Calculated properties

AlBN2 (space group P-6m2) was studied in GW (G0W0@PBE), where its computed band gap equals 3.69 eV. TaNb5N6 (space group #8) was studied in r2SCAN, where its mean distance from the N site to its 6 nearest neighbours equals 2.233 Å. Sb2Te3 (space group #62) was studied in LDA, where its mean electron effective mass equals 0.20 electron masses. Within r2SCAN, lacunar spinel Mo4GaSe8 (remark: doubtful) is found to have a density of states within about 0.4 eV of the Fermi level of 0.353 states/eV per atom and a spin polarisation near the Fermi level of -43.65 %. Within HSE06, BiAl3O6 (space group R3) is found to have a computed band gap of 3.88 eV. NaYO2 (space group #166) was studied in r2SCAN (remark: doubtful: it includes the strain energy of another functional's geometry), where its formation energy equals -3.10 eV per atom. Within r2SCAN, GeSi3C3Sn (space group Pm) is found to have a formation energy of 0.27 eV per atom. Within LDA, a sheet of TiSeTe (remark: doubtful) is found to have a work function of 5.21 eV. TiMoTe4 (space group #12) (+2% uniaxial strain along [010]) was studied in rev-vdW-DF2, where its volume equals 26.2 Å³ per atom. Within PET-MAD-S 1.6 (machine-learned potential), InAlNSb (space group #160) is found to have a shear modulus (Hill average) of 24.65 GPa, a Young's modulus (Hill average) of 66.07 GPa, an elastic constant C11 of 101.5 GPa, an elastic constant C12 of 46.99 GPa, an elastic constant C13 of 46.17 GPa and an elastic constant C33 of 144.5 GPa. Within PBE, MoSn2 (space group #180) is found to have a volume of 19.9 Å³ per atom. Within PBE, LuCoMnO4 (space group #160) (-4.5% biaxial strain in the (0001) plane) is found to have a strain normal to the (0001) plane of 4.529 %. Within PET-OMat-S (machine-learned potential), PbSiGe2 (space group #160) is found to have a volume of 27.3 Å³ per atom. In the lab, LiFePO4 (Pnma) shows a volume of 10.39 Å³/atom (293 K, diffraction). LiFePO4 (space group #82) (spins alternating (110) planes) was studied in PBEsol, where its volume equals 11.9 Å³ per atom. Within LDA, TaTiO4 (space group #65) is found to have a computed band gap of 0.00 eV. Within LAK, Pb3Zr2TiO9 (space group #38) is found to have a mean electron effective mass of 2.40 electron masses. Within PBEsol, ordered YGa0.5In0.5N2 (space group #119) is found to have a hole mass (harmonic mean over directions) of 0.823 m_e. ordered W0.5Mo0.5S0.25Se1.75 (space group #8) (-1.5% biaxial strain in the (100) plane) was studied in GFN1-xTB (tight binding), where its hole mass (harmonic mean over directions) equals 0.822 m_e, its energy relative to the unstrained cell equals 4.949 meV/atom and its mean in-plane stress, positive in tension equals -2.829 GPa. ordered In0.5Ga1.5O3 (space group #8) (-1% uniaxial strain along [001]) was studied in PET-OMat-S (machine-learned potential), where its volume equals 11.8 Å³ per atom. Within PBE, Ga5AlN6 (space group #146) (-0.8% uniaxial strain along [0001]) is found to have a mean transverse strain of 0.152 %. CaPt5 (space group #191) (-2% biaxial strain in the (11-20) plane) was studied in PBEsol, where its computed band gap equals 0.00 eV. In experiments on Nb (Im-3m), the volume is 17.98 Å³/atom (diffraction). Within PBEsol, Nb (space group Fm-3m) is found to have a volume of 18.1 Å³ per atom. Measurements on unstrained Ba3SrNb2O9 (P63/mmc) find a volume of 16.33 Å³/atom (diffraction). Within PET-OMat-S (machine-learned potential), Ba3SrNb2O9 (space group #194) (-0.75% uniaxial strain along [1-100]) is found to have a volume of 17.2 Å³ per atom. Co3PdTe4 (space group P2/m) (-3.6% biaxial strain in the (100) plane, other dimensions held) was studied in LDA (remark: doubtful), where its computed band gap equals 0.00 eV. Within SevenNet-0 (machine-learned potential), GaGeInO4 (space group R3m) (remark: doubtful: the cell is unstable against strain in DFT) is found to have an elastic constant C11 of 90.27 GPa, an elastic constant C12 of 29.39 GPa, an elastic constant C13 of 24.02 GPa, an elastic constant C33 of 110.0 GPa and an elastic constant C44 of -13.66 GPa. Within WC, a sheet of Nb3SnSe2S6 is found to have a work function of 5.34 eV. W3Mo2 (space group Fmmm) was studied in PBE, where its density of states within about 0.2 eV of the Fermi level equals 0.548 states/eV per atom. Within PBE, ferruccite (NaBF4) (space group Cmcm) (+2% biaxial strain in the (001) plane) (remark: without LO-TO splitting) is found to have a highest zone-center phonon frequency of 1046 cm⁻¹. Within r²SCAN+rVV10, a sheet of CoBr2 (remark: not the ground state; doubtful) is found to have an electron affinity of 5.14 eV. Within PBE, CuFeC2O6 (space group #148) (on the lattice of MnFeC2O6) is found to have an elastic constant C11 of 135.9 GPa, an elastic constant C12 of 100.9 GPa, an elastic constant C13 of 38.44 GPa, an elastic constant C33 of 98.92 GPa, an elastic constant C44 of -16.10 GPa and a largest spin moment on one atom of 3.701 μB. SnOS (space group P3m1) was studied in rev-vdW-DF2, where its formation energy equals -0.91 eV per atom. A sheet of HgSnCl4 was studied in HSE03, where its computed band gap equals 2.61 eV.